First-principles data

formula  space group  system  functional  result  experiment
WRu3  P63/mmc  -  r2SCAN  cell volume per atom 14 Å³ per atom  -
Ba4PIBr4  Cm  -  PBEsol  cell volume per atom 40 Å³ per atom  -
potassium platinum phosphide (K2PtP2)  Cmcm  -  B1WC  theoretical bandgap 1.7 eV  -
CdIn4Bi4S  R3m  -  r2SCAN  density ρ 6.640 g cm⁻³; mean distance to the closest neighbouring atom 2.806 Å; unit cell dimension a 4.692 Å; unit cell dimension c 56.65 Å; average of the 4 shortest interatomic distances from the Bi site 2.897 Å  -
As3Cd3S2Sc3Se  Cm  -  evGW@r²SCAN  theoretical bandgap 2.5 eV  -
NaCl-type TeZn  -  -  PET-OMAD-S (machine-learned potential)  cell volume per atom 23 Å³ per atom  TeZn (F-43m): volume = 28.22 Å³/atom (diffraction)
BeOsPb intermetallic  I4mm  -  MACE-MPA-0 (machine-learned potential)  arithmetic mean of the Voigt and Reuss shear moduli 51.02 GPa; Young's modulus E in the Hill approximation 132.2 GPa; elastic modulus C11 229.2 GPa; elastic modulus C12 97.17 GPa; elastic modulus C13 48.94 GPa; elastic modulus C33 156.5 GPa  -
ordered ZrTa0.5Nb0.5Ge  Immm  (001) in-plane biaxial strain of +1.5%  PBEsol  DOS within ~0.2 eV of E_F 0.494 states/eV per atom; E(ε) − E(0) 8.468 meV atom⁻¹; mean biaxial stress (tension positive) 4.716 GPa  -